Calculated properties

Ca<sub>3</sub>PuTi<sub>4</sub>O<sub>12</sub> (Pm) | r2SCAN+U | atomic volume 11.4 Å³/atom
CsBCl<sub>4</sub> (P4<sub>2</sub>/nmc) | r2SCAN+rVV10 | atomic volume 29.3 Å³/atom
Cu<sub>2</sub>MgF<sub>6</sub> (Pnnm) | r²SCAN | atomic volume 11.8 Å³/atom
YCo<sub>4</sub>Sn<sub>12</sub> (Im-3) | r²SCAN | atomic volume 22.6 Å³/atom
Hf<sub>4</sub>Fe<sub>2</sub>In<sub>3</sub>Sn<sub>2</sub> (P2/m) | r²SCAN | atomic volume 20.1 Å³/atom
Ti<sub>4</sub>VH<sub>10</sub> (I4/m) | r²SCAN | atomic volume 7.0 Å³/atom
BaSmCuSe<sub>2</sub>S (Cmcm) | r2SCAN+rVV10 | atomic volume 25.0 Å³/atom
Ti<sub>3</sub>Ta<sub>2</sub>Mn<sub>3</sub> (Immm) | r²SCAN | atomic volume 15.5 Å³/atom
CrFe<sub>3</sub> (Cmmm) | r²SCAN | atomic volume 11.5 Å³/atom
Zr2Zn2Ga (C2/m) | r²SCAN | atomic volume 17.9 Å³/atom
K<sub>3</sub>Y<sub>2</sub>ScSe<sub>6</sub> (C2/m) | r2SCAN+rVV10 | atomic volume 27.6 Å³/atom
Ti<sub>3</sub>Cu (P4/mmm) | r²SCAN | atomic volume 15.7 Å³/atom [experiment: volume = 15.53 Å³/atom (diffraction)]